| formula | symmetry | case | theory | result | measured |
|---|---|---|---|---|---|
| scheelite-type CaMoO₄ | - | - | HSE06 | theoretical minimum vertical gap between the valence and conduction bands 4.87 eV | band gap = 4.5 eV (tetragonal scheelite, single crystal, optical absorption) |
| cubic (3C) C drift region of thickness 21 µm and dopant density 2 × 10^15 cm^-3 | - | - | PBE bands corrected to HSE06 with PBE electron-phonon scattering, in energy-diffusion and device equations | VBD 3760 V; E_max at breakdown 2.45 MV/cm | - |
| Li₂EuTe₂ | No. 164 | face: (0 0 1) | r²SCAN+rVV10, with faces that PET-OMat relaxed and DFT didn't | formation energy of a 5 nm nanoparticle (slabs relaxed with an MLIP only) -1.428 eV per atom | - |
| Ba2CuMoO6 | I4/mmm | - | r²SCAN+U | ρ_calc 6.57 g cm⁻³; ΔE vs. competing phases 17 meV/atom | - |
| Na₂SnSe₂ | No. 62 | - | r²SCAN+rVV10 | theoretical band gap 1.4 eV | - |
| VW₂B₄ | No. 131 | - | r2SCAN | volume 9 Å^3/atom | - |
| 3C-SiC (8 µm thick, doping 2e15 cm⁻³) | - | - | PBEsol | mixing energy relative to the binary end members 0.0 meV/atom | - |
| In2O3: In2O3 with 3 O and 1 H added, in charge state −1, structure b9f852 | - | - | r2SCAN | energy relative to the starting structure -0.48 eV | - |